Computed values

crystal & symmetry & system & theory & remark & result & experiment \\
\hline
Bi2Te3-type In2Te3 & R-3m & - & r2SCAN+rVV10 & - & average volume per atom 31 A^3/atom & In2Te3 (F-43m): volume = 35.18 Å³/atom (diffraction) \\
CaAl12Si4O27 & P-3 & - & r2SCAN+rVV10 & - & magnetization M 0.0 μB per atom & - \\
SrCaSn & Pnma & - & r2SCAN & - & bulk modulus B0 32 GPa & - \\
Ag3SbS4(112) surface & I-42m, no. 121 & - & r2SCAN & - & γ_surf 0.3 J/m² & - \\
NbTiAs & Pnma, no. 62 & - & anisotropic Eliashberg theory in r2SCAN & - & anisotropic Eliashberg Tc (r2SCAN) 0.2 K & - \\
AlNiY3Te7 & P6_3, no. 173 & - & r2SCAN+DMFT at 600 K & - & proportion of states on the magnetic ions at that gap's poorer edge 0.00 % & - \\
Ti2ZrN3(103) surface & Immm, no. 71 & - & r2SCAN & - & γ_surf 1.5 J/m² & - \\
ScCdIn2 & P4/mmm & (111) surface & r2SCAN+rVV10 & - & γ_surf 1.1 J/m² & - \\
Ti8C3N2(20-1) surface & C2/m, no. 12 & - & r2SCAN & - & γ_surf 2.0 J/m² & - \\
Y2P4O13 & C2/c, no. 15 & - & r2SCAN & - & average volume per atom 15 A^3/atom & Y2P4O13 (C2221): volume = 13.56 Å³/atom (diffraction) \\
CaMo6S8 & R-3 & - & r2SCAN & - & E_f -1.0 eV/atom & - \\
Ca5Si3(102) surface & I4/mcm, no. 140 & - & r2SCAN & - & work function 3.0 eV & - \\
ZnCaSi & P6_3/mmc, no. 194 & - & r2SCAN & - & D_calc 3.51 g/cm³; cohesive energy of the solid 3.27 eV/atom; N(EF) 0.136 per eV per atom & - \\
shandite-type In2Ni3Se2 & - & compare: mixture & RPBE against the same mixture relaxed again & - & energy above the competing-phase mixture (RPBE) 35 meV per atom & - \\
Cu5K2Te5 & Cmcm, no. 63 & - & r2SCAN & - & G 12.4 GPa; Young's modulus (Y) 32 GPa & - \\
GaMnBaF7 & C2/c, no. 15 & - & r2SCAN+U & - & G 28 GPa; Young's modulus (Y) 74 GPa & - \\
PdCr3N & P-4m2, no. 115 & - & r2SCAN & - & bulk modulus B0 148 GPa & - \\
ZrAsS(111) surface & P4/nmm, no. 129 & - & r2SCAN+rVV10 & - & γ_surf 0.7 J/m² & - \\
Al8Cr4Tb(001) surface & I4/mmm, no. 139 & - & r2SCAN & - & γ_surf 1.7 J/m² & - \\
MnMg3Te4 & P-4m2, no. 115 & - & r2SCAN & - & shear strain at peak stress 35 %; ideal strength τ_max for (001)[100] shear 4.51 GPa & - \\
AuAsO4 & C2/c, no. 15 & - & r2SCAN & - & average volume per atom 15 A^3/atom & - \\
Cu3SiO4 & P4/n, no. 85 & - & r2SCAN+U+rVV10 & - & twist rate of the spin spiral 178 ° per nm; modulation period of the spiral spin structure 20 Å; angle away from parallel or antiparallel alignment for the spiral's nearest rotating spins 88 deg & - \\
HgAg2TeBr2(010) surface & Cmc2_1, no. 36 & - & r2SCAN+rVV10 & - & γ_surf 0.3 J/m² & - \\
LiSrB3S6 & Cc & - & HSE06 & - & calculated band gap 3.9 eV & - \\
HgAg4Ge2S7(010) surface & Cc, no. 9 & - & r2SCAN & perhaps lowered by a distortion & γ_surf 0.4 J/m² & - \\
Ir2Ba4O9 & P6_3/mmc, no. 194 & - & r2SCAN & - & E_f -2.1 eV/atom & - \\
Sc2TeSe2 & Fddd, no. 70 & - & r2SCAN & - & E_f -1.8 eV/atom & - \\
Y2Se3 & Fddd & (100) surface & r2SCAN+rVV10 & - & γ_surf 0.6 J/m² & - \\
MoNa2F6 & P-31m, no. 162 & - & the RPA on the spins' coupling (on r2SCAN+U's orbitals) & too small to rank the orders & energy of antiparallel relative to parallel spins in the random phase approximation 0.0 meV per magnetic atom & - \\
quadruple perovskite ThMn4Cu3O12 & - & - & r2SCAN & - & calculated band gap 0.0 eV & - \\
InAuI4 & P2_1/m, no. 11 & - & r2SCAN+rVV10 & - & average volume per atom 41 A^3/atom & - \\
Ga2Pd13 & P-1, no. 2 & - & r2SCAN & - & magnetization M 0.0 μB per atom & - \\